With HSE12s+SOC, we obtain for Sn3S (R-3c) an atomic volume of 26 Å3/atom.
Calculations on AgAlS2 (R-3m) (-1% biaxial strain in the (0001) plane) with PBEsol yield an atomic volume of 19 Å3/atom. In experiments on unstrained AgAlS2 (P3m1), the volume is 18.14 Å³/atom (diffraction).
Calculations on CsNdO2 (#166) (at a pressure of 2 GPa) with SevenNet-0+D3(BJ) (machine-learned potential) yield an atomic volume of 20 Å3/atom. Measurements on CsNdO2 (P63/mmc) at ambient pressure find a volume of 20.03 Å³/atom (diffraction).
Calculations on Mg5CdPt4Au2 (I4/mmm) (at 10 GPa) with LDA yield an atomic volume of 15 Å3/atom.
With HSE06, we obtain for GeSnS2 (#12) an atomic volume of 22 Å3/atom.
Calculations on MgMoS4 (#13) with PBEsol yield an atomic volume of 20 Å3/atom.
With HSE06, we obtain for WC-type ZrTe an atomic volume of 24 Å3/atom. When it is measured, the volume is 23.68 Å³/atom (diffraction).
Calculations on SrPtCuZn (#160) with HSE06 yield an atomic volume of 22 Å3/atom.
Calculations on Zr8MgAl (#83) with LDA yield an atomic volume of 21 Å3/atom.
Calculations on BiNbO4 (Cmc21) (+0.75% uniaxial strain along [010]) with PBEsol yield an atomic volume of 14 Å3/atom. In experiments on unstrained BiNbO4 (P-1), the volume is 13.55 Å³/atom (diffraction).
Calculations on AuTlBr4 (#12) (biaxially strained by -2.25% in the (010) plane) with r2SCAN+rVV10 yield an atomic volume of 31 Å3/atom.
With r2SCAN+rVV10, we obtain for CsKLiP (R3m) (remark: doubtful: it relaxed to a cell whose proportions differ from the given one's by over 8%) an atomic volume of 34 Å3/atom.
With PBEsol, we obtain for Co2GaGe2 (#164) an atomic volume of 13 Å3/atom.
Calculations on Ca6SnO8 (#225) (at a pressure of 1.5 GPa) with PET-OMat-S+D3(BJ) (machine-learned potential) yield an atomic volume of 14 Å3/atom.
With PET-OMat-S (machine-learned potential), we obtain for CsKRb2Mg4As4 (#107) an atomic volume of 30 Å3/atom.
Calculations on InS (#166) (biaxially strained by -2% in the (0001) plane) with LDA yield an atomic volume of 25 Å3/atom. Experimentally, unstrained InS (Pnnm) has a volume of 23.29 Å³/atom (diffraction).